At the rev-vdW-DF2 level, PdCuAuIn [Pmmm] shows a cell volume per atom of 16.2 Å^3/atom.
According to GGA-PBEsol, Hf2TiW3C2 [P3m1] (+0.75% biaxial strain in the (0001) plane) has a cell volume per atom of 14.8 Å^3/atom.
At the HSE level, monoclinic C4H7BrINTe2 [Cc] (-1% uniaxial strain parallel to [001]) shows a cell volume per atom of 18.4 Å^3/atom.
At the PET-OMAD-S (machine-learned potential) level, hexagonal Ba2Cu2PAs [P-6m2] (-1.5% isotropic strain within the (10-10) plane) shows a cell volume per atom of 23.0 Å^3/atom.
According to PET-OMat-S (machine-learned potential), CoGe [F-43m] has a cell volume per atom of 18.2 Å^3/atom.
At the GGA-PBEsol level, tetragonal strontium aluminum niobate (Sr2AlNbO6) [P4/mmm] (+1% uniaxial strain parallel to [001]) shows a cell volume per atom of 12.0 Å^3/atom.
According to GGA-PBEsol, tetragonal Ta3V4 [I4/mmm] has a cell volume per atom of 15.0 Å^3/atom.
Measurements on unstrained NpSn3 (Pm-3m) find a volume of 24.77 Å³/atom (diffraction). According to PET-OMat-S (machine-learned potential), cubic NpSn3 [Pm-3m] (+1.5% isotropic strain within the (001) plane) has a cell volume per atom of 25.5 Å^3/atom.